DFT results

crystal; space group; system; functional; remark; result; observed
SnTiZr2; P4/mmm; -; SevenNet-l3i5 (machine-learned potential); -; bulk modulus K 108 GPa; -
WV; Cmmm; -; DFT (PBEsol); -; "density of states within about 0.2 eV of the Fermi energy 0.902 states/eV per atom; Fermi-surface average of vF 5.078 10⁵ m/s; ħω_p (directional average) 7.317 eV; direction-averaged ρλ 5.915 10⁻¹⁶ Ω m²"; -
ceria (CeO2); Fm-3m; -; DFT (PBEsol); without LO-TO splitting; highest Γ-point phonon frequency 435 cm^-1; highest zone-centre phonon = 462 cm⁻¹ (cubic fluorite, powder, Raman spectroscopy)
SnAg5; R32; +3.6% equibiaxial strain in (10-10); vdW-DF-cx; -; mean atomic volume 18.8 Å³ per atom; -
In2YLaS6; Pmn21; -; mBEEF; -; formation energy per atom -1.48 eV/atom; -
Zn2Be2STe3; P-4m2; -; MACE-MPA-0 (machine-learned potential); -; mean atomic volume 23.7 Å³ per atom; -
Sn2HfO6; P-31m; uniaxial strain ε = +2.4% along [0001]; r2SCAN meta-GGA; -; "lattice parameter a 5.220 angstrom; length of lattice vector c 4.658 angstrom; ρ 7.733 g/cm^3; average nearest-neighbor distance ⟨dNN⟩ 2.074 angstrom; min. Sn–1NN distance 2.069 angstrom; longest center-to-vertex distance in the Sn coordination polyhedron 2.069 angstrom"; -
Ca4ZnSe5; I-4m2; -; DFT (PBEsol); -; "lowest zone-center optical phonon frequency (negative if imaginary) 19.85 cm^-1; average high-frequency dielectric constant 4.599; static refractive index n(0) averaged over directions 2.144; optical birefringence (extraordinary minus ordinary) -0.046"; -